First-principles data

C6O3N6 [P63/m, No. 176]
functional: r2SCAN+rVV10
shear modulus: 6 GPa
Young's modulus: 17 GPa

BiGaO3 [R3c], ion: Cu, by: interstitial, directions: 1
functional: HSE06 (on a learned potential's structures, which DFT didn't relax again where its forces were small, with any size correction from that potential's own relaxations, and in HSE06's lattice)
migration barrier for interstitial Cu along the easiest path, by HSE06: 0.886 eV

LaZn2PN4 [I-42m, No. 121]
functional: r2SCAN meta-GGA
volume: 11.9 Å³ per atom

Sb6O8S [R-3]
functional: HSE06 hybrid DFT
calculated band gap: 2.83 eV

Ba3PdAs2 [Pnma, No. 62]
functional: r2SCAN meta-GGA
net magnetic moment: 0.00 μB per atom

Nb5Te4 [I4/m]
functional: r2SCAN+rVV10
shear modulus: 45 GPa
Young's modulus: 117 GPa

dirubidium carbonate [P21/c, No. 14]
functional: r2SCAN meta-GGA
net magnetic moment: 0.00 μB per atom

rutile hafnium dioxide, neutral hafnium vacancy defect
functional: r2SCAN meta-GGA
change of the net moment by a vacancy: 2 μB

ScRh4In3 [I4/mmm]
functional: DFT-LDA
bulk modulus: 187 GPa

clinopyroxene calcium magnesium disilicate(13-1) surface
functional: r2SCAN meta-GGA
surface energy: 1.22 J/m²

Zr5N2(31-1) surface [C2/c, No. 15]
functional: r2SCAN+rVV10
work function: 3.06 eV

CaSbO3 [R3, No. 146]
functional: HSE06 hybrid DFT
calculated least direct gap: 3.45 eV
calculated band gap with spin-orbit coupling: 3.08 eV

luzonite-type In0.75Ga0.25As [P-43m, No. 215]
functional: a search for surface states (r2SCAN+rVV10)
calculated reach of empty surface states into the gap: 0.00 eV
calculated reach of filled surface states into the gap: 0.00 eV
calculated part of the gap that surface states fill: 0.00 eV

pyrite-type MgSe2(100) surface [Pa-3, No. 205]
functional: the study of adsorption in HSE06 (starting from r2SCAN's structures)
adsorption energy of CO by HSE06: -0.32 eV

CaSnTeO6 [P312]
functional: HSE06 hybrid DFT
net magnetic moment: 0.00 μB per atom

ordered Mg0.5Cd0.5O [R-3m, No. 166], neutral cadmium vacancy defect, Cd-rich
functional: r2SCAN meta-GGA
formation energy: 4.60 eV

Cu2ZnGeTe2S2 [C2, No. 5]
functional: HSE06+D3
calculated band gap: 1.26 eV

Na4HgO3 [C2/c, No. 15]
functional: HSE06 hybrid DFT
net magnetic moment: 0.00 μB per atom

cadmium tetraphosphide [P21/c, No. 14]
functional: HSE06 hybrid DFT
calculated band gap: 1.03 eV
expt.: band gap 0.91 eV

Ca2MnSi2O7(201) surface [P-421m, No. 113]
functional: r2SCAN meta-GGA
remark: perhaps lowered by a distortion
surface energy: 1.03 J/m²

Ga2AlAsTe2Se [Cm, No. 8]
functional: r2SCAN+rVV10
volume: 27.2 Å³ per atom

1T-Li2MnO2
functional: r2SCAN+U
density: 3.65 g/cm³
energy above competing phases: 6 meV/atom

ordered CuIn0.5Ga0.5S2 [I-42m, No. 121]
functional: r2SCAN+rVV10
density: 4.66 g/cm³
energy above competing phases: 3 meV/atom
cohesive energy: 3.94 eV/atom

CuIn3Sb2Te2 [Cmm2, No. 35]
functional: r2SCAN+rVV10
volume: 32.4 Å³ per atom

Ag8BiMg16Ga7Te32(100) surface [I-42m, No. 121]
functional: r2SCAN meta-GGA
surface energy: 0.80 J/m²

Sc3ReO [Pm-3m, No. 221]
functional: r2SCAN meta-GGA
density: 6.97 g/cm³
energy above competing phases: 121 meV/atom
cohesive energy: 5.77 eV/atom
states at Fermi level: 0.69 per eV per atom

h-boron nitride [P63/mmc, No. 194]
functional: r2SCAN+D4
volume: 8.9 Å³ per atom
expt.: volume 9.04 Å³/atom (diffraction)

LiCaGaF6 [P-31c, No. 163]
functional: r2SCAN+rVV10
density: 3.58 g/cm³
energy above competing phases: -15 meV/atom
cohesive energy: 4.83 eV/atom

YZr3N4 [Pm-3m, No. 221], silicon at an interstitial site
functional: r2SCAN meta-GGA
change of the cell's net moment with one Si atom added: 0.00 μB

V5Si3B [P63/mcm, No. 193]
functional: r2SCAN meta-GGA
elongation of the equilibrium shape: 1.03
flatness of the equilibrium shape: 1
share of the equilibrium shape on its main form of face: 30 %
mean surface energy of the equilibrium shape: 2.698 J/m²
formation energy of a 5 nm particle: -0.436 eV per atom
sphericity of the equilibrium shape: 0.97

bcc elemental iron(100) surface [Im-3m, No. 229]
functional: RPBE
remark: on (100)
barrier to splitting gaseous N2 in RPBE: 0.96 eV
barrier to splitting adsorbed N2 in RPBE: 1.14 eV
transition-state energy for splitting N2 in RPBE: 0.963 eV
energy of N2's fragments side by side in RPBE: -1.62 eV

WPd7 [I4/mmm, No. 139]
functional: r2SCAN meta-GGA
calculated band gap: 0.00 eV